Calculated properties

formula; space group; case; functional; remark; top zone-centre optical mode [cm^-1]; observed
GaAlB2P4; Pm; (100) in-plane biaxial strain of -0.8%; hybrid DFT (HSE06); without LO-TO splitting; 749; -
Ba6SeSTe4; C2/m; -; PET-MAD-S 1.6 (machine-learned potential); without LO-TO splitting; 173; -
chalcopyrite CuAlS2; I-42d; +3% biaxial strain in the (110) plane, other dimensions held; HISS; without LO-TO splitting; 423; unstrained CuAlS2 (I-42d): highest zone-centre phonon = 446 cm⁻¹ (single crystal, 300 K, Raman scattering)
Au3Ag2In; P-6m2; +0.75% shear strain between [11-20] and [0001]; PET-OMAD-S (machine-learned potential); without LO-TO splitting; 161; -
PbLa2SnO6; R3; -; DFT (r2SCAN); without LO-TO splitting; 577; -
Sc8Zr2ZnHg; I4/mmm; -; DFT (r2SCAN); without LO-TO splitting; 222; -
Ca2AlTaO6; Fm-3m; -; DFT (r2SCAN); without LO-TO splitting; 926; -
D022 VPt3; I4/mmm; +1% biaxial strain in the (100) plane; DFT (r2SCAN); without LO-TO splitting; 187; -
PdSi2; Fm-3m; keeping the NiSi2 lattice; hybrid DFT (HSE06); without LO-TO splitting; 401; -
Rb2AsF5; I4mm; keeping the Cs2AsF5 lattice; hybrid DFT (HSE06); without LO-TO splitting; 620; -
Cu4Sn; I4/m; -; DFT (r2SCAN); without LO-TO splitting; 201; -
molybdenum dibromide dioxide; Cc; -; rVV10; without LO-TO splitting; 886; -